DFT results

| crystal | symmetry | system | method | remark | volume [Å³/atom] | measured |
|---|---|---|---|---|---|---|
| AgAl | No. 51 | - | PET-OMAD-S (machine-learned potential) | - | 16.1 | AgAl (R-3m): volume 17.18 Å³/atom (diffraction) |
| SrMoAsO6 | No. 149 | - | vdW-DF2 | - | 14.7 | - |
| Mg2Cd3S5 | R-3m | - | PBEsol | - | 18.8 | - |
| Ta4WRe | P4/mmm | - | HSE06 | - | 17.0 | - |
| PNO | I212121 | +2% biaxial strain in the (010) plane | r²SCAN | - | 12.9 | - |
| Y2TeSe | No. 160 | -0.75% [11-20] uniaxial strain | PBEsol | - | 25.4 | - |
| SrPdP | No. 187 | - | HSE06 | - | 22.0 | - |
| ZrGaGe2 | No. 139 | - | TM | - | 17.2 | - |
| TiNbGeC | No. 164 | - | PBEsol | - | 13.6 | - |
| BaAuSi3 | No. 107 | - | r²SCAN | - | 20.6 | - |
| Ag2Al2SeS3 | No. 5 | - | MACE-MPA-0 (machine-learned potential) | - | 22.7 | - |
| Y2Au2Te | No. 38 | - | r2SCAN-L | - | 26.8 | - |
| BeCu2BrCl3 | No. 8 | -2.4% equibiaxial strain in (010) | PET-OMat-S (machine-learned potential) | - | 21.1 | - |
| Pd2Si3 | No. 194 | +1.2% [0001] uniaxial strain | PET-OMat-S (machine-learned potential) | - | 16.2 | - |
| Rb2TiBr4Cl2 | I4/mmm | - | MS1 | - | 32.9 | - |
| Cd2HgSe3 | No. 9 | +0.75% equibiaxial strain in (001) | PBEsol | - | 28.6 | - |
| dialuminum trisulfide | No. 167 | at a pressure of 4 GPa | r²SCAN | - | 16.6 | - |
| ZrTi3C4 | I4/mmm | - | HSE06 | - | 10.8 | - |
| KInS2 | No. 119 | - | rev-vdW-DF2 | - | 25.9 | KInS2 (C2/c): volume 27.91 Å³/atom (diffraction) |
| Rb3LiI8 | Cm | - | vdW-DF3-opt2 | - | 45.2 | - |
| wurtzite BeO | P63mc | - | Tersoff (force field) | - | 7.4 | volume 6.90 Å³/atom (diffraction) |
| Zn2SeTe | No. 122 | - | PBEsol | - | 25.1 | - |
| PtNiSi | No. 216 | - | LAK | - | 14.3 | - |
| Hf3NbCN3 | No. 107 | - | PET-OMat-S (machine-learned potential) | - | 11.7 | - |
| NbTiFe | No. 74 | - | rMS-RPBEl | doubtful: it relaxed to a cell whose proportions differ from the given one's by over 8% | 15.0 | - |
| Y3TiO | No. 221 | - | OFR2 | doubtful | 21.9 | - |
| Y2Rh4Al3Ga | No. 38 | - | PET-MAD-S 1.6 (machine-learned potential) | - | 17.7 | - |
| LiZrPtGa | F-43m | - | PET-OMat-S+D3(BJ) (machine-learned potential) | - | 15.3 | - |
| ScPtPdIn | No. 216 | -1.2% equibiaxial strain in (111) | mBEEF | - | 17.1 | - |
| Cs2SrMnI6 | Fm-3m | - | HSE06 | - | 46.2 | - |
| Ti2CSi MAX phase | - | - | optB86b-vdW | - | 12.8 | - |
| ZrTi2Al4 | No. 139 | - | TM | - | 17.0 | - |